Simulation summary

Crystal; Space group; System; Theory; Remark; Result; measured
Mo3W4N7; P-6m2; -1.2% (11-20) biaxial strain; CHGNet 0.3.0 (machine-learned potential); -; "elastic strain energy 3.616 meV atom⁻¹; average of the two in-plane principal stresses (tension taken as positive) -4.521 GPa"; -
Al4Ni2CoRu; R-3m; under biaxial strain of +1.6% in the (0001) plane, other dimensions fixed; DFT (LDA); -; "D(E) averaged from about 0.2 eV below to about 0.2 eV above EF 0.695 states/eV per atom; largest atomic spin magnetic moment 0.003 Bohr magnetons"; -
ordered CaSe0.5Te0.5; R-3m; -3% (10-10) biaxial strain; DFT-PBE; -; "elastic strain energy 14.80 meV atom⁻¹; average of the two in-plane principal stresses (tension taken as positive) -2.741 GPa"; -
ordered Ga0.8Al0.2N; R-3m; -; optB88-vdW; doubtful; harmonic mean of the directional hole effective masses 0.689 m_e; -
AlGa2As3; Imm2; -0.8% (001) biaxial strain; DFT-PBEsol; without LO-TO splitting; top zone-centre optical mode 361 1/cm; -
Sn2Ni2Cu3Ag; Pmm2; ε_[100] = -0.75%, uniaxial; vdW-DF-C09; -; D(E) averaged from about 0.2 eV below to about 0.2 eV above EF 0.457 states/eV per atom; -
Mo2NbTi; Imm2; -; SCAN; -; "D(E) averaged from about 0.2 eV below to about 0.2 eV above EF 0.807 states/eV per atom; Fermi-surface average of vF 4.373 10⁵ m/s"; -
MnRuGe2Si2; Cmce; -; DFT-PBE; -; formation energy -0.18 eV atom⁻¹; -
CsSbF6 (cesium hexafluoroantimonate); R-3; -; DFT-PBEsol; -; mean atomic volume 18.3 Å³ per atom; volume = 18.62 Å³/atom (diffraction)
CoFe2O4; F-43m; -; rSCAN; -; net magnetization 1.39 μB/atom; CoFe2O4 (spinel, Fd-3m): saturation moment per atom = 0.529 μB (0 K)
AuFe3La2Si4; P-4m2; -; DFT-PBE; "not the ground state; doubtful: it includes the strain energy of another functional's geometry"; formation energy -0.55 eV atom⁻¹; -
gamma-silicon nitride; -; -; PET-OMat-S (machine-learned potential); -; relative energy vs. the I-43d polymorph 56.33 meV atom⁻¹; -
2H-tungsten diselenide; -; -; GW (G0W0@PBE); -; calculated energy band gap 1.31 eV; band gap = 1.32 eV (layered bulk crystal, scanning tunnelling spectroscopy)
CuMgPCl; Pmm2; at 3 gigapascals; DFT (LDA); -; "D(E) averaged from about 0.2 eV below to about 0.2 eV above EF 0.218 states/eV per atom; Fermi-surface average of vF 5.176 10⁵ m/s"; -
Hf2BiNaO6; R3; at 4 gigapascals; GLLB-SC; -; average electron effective mass 0.59 m_e; -
Li2Fe2PAs; P4mm; -2.25% uniaxial strain along [001]; SevenNet-0 (machine-learned potential); -; mean atomic volume 14.3 Å³ per atom; -
Ge5Si; Imm2; under biaxial strain of +1% in the (001) plane, other dimensions fixed; SevenNet-0 (machine-learned potential); -; "elastic strain energy 1.698 meV atom⁻¹; average of the two in-plane principal stresses (tension taken as positive) 1.143 GPa"; -
ReV2WS8; P-6m2; -; PBE+rVV10L; -; "D(E) averaged from about 0.4 eV below to about 0.4 eV above EF 0.500 states/eV per atom; DOS spin polarization near EF -5.32 %; largest atomic spin magnetic moment 0.493 Bohr magnetons"; -
La2Pd2ZnSn; Pc; -; PET-OMat-S (machine-learned potential); -; formation energy -0.75 eV atom⁻¹; -
AlCuMn2; Pmmm; sheared by +2.25% between the [010] and [100] axes; DFT-PBEsol; doubtful; shearing stress 2.870 GPa; -
ZnSnSSe; P4/mmm; -; DFT-r2SCAN; -; formation energy -0.41 eV atom⁻¹; -
Ni2CoSi6; Immm; at 2.5 gigapascals; DFT-r2SCAN; -; "maximum first-shell Ni–neighbour separation r_max 2.316 Å; relative volume variation -1.304 %"; -
θ-CuGa2; P4/mmm; -0.75% biaxial strain in the (001) plane; MACE-MPA-0 (machine-learned potential); -; min. optical phonon freq. at Γ (imag. as negative) 72.08 1/cm; -
Nb2YLaO8; I-4; lattice parameters set to LaScNb2O8 values; RPBE; -; calculated energy band gap 4.06 eV; -
MnC2O6; P21/c; +2.4% (001) biaxial strain; DFT (LDA); -; largest atomic spin magnetic moment 2.774 Bohr magnetons; -
h-BN; P63/mmc; -; rev-vdW-DF2; -; mean atomic volume 9.0 Å³ per atom; volume = 9.04 Å³/atom (diffraction)
PtRu; P4/mmm; under biaxial strain of +1.6% in the (001) plane, other dimensions fixed; PET-OMAD-S (machine-learned potential); -; "elastic strain energy 14.52 meV atom⁻¹; average of the two in-plane principal stresses (tension taken as positive) 9.725 GPa"; -
Co8MoNbTa2; P3m1; ε_[0001] = -1.6%, uniaxial; DFT-PBE; -; calculated energy band gap 0.00 eV; -
Ga4PAsSb2; P1; -; DFT-PBE; -; "unit-cell edge length a 7.243 Å; cell length b 8.379 Å; c 8.385 Å; ρ 5.024 g/cc; avg. NN distance rNN 2.492 Å"; -
ScGe2InTe5; P3m1; -; rVV10; -; formation energy -0.42 eV atom⁻¹; -
SiSn; P-6m2; -; MACE-MPA-0 (machine-learned potential); -; incompressibility 57 GPa; -
ZrS2 (zirconium disulfide); -; two-dimensional (2D) nanosheet, strained -1% along both in-plane axes; DFT-PBE; -; calculated energy band gap 1.09 eV; -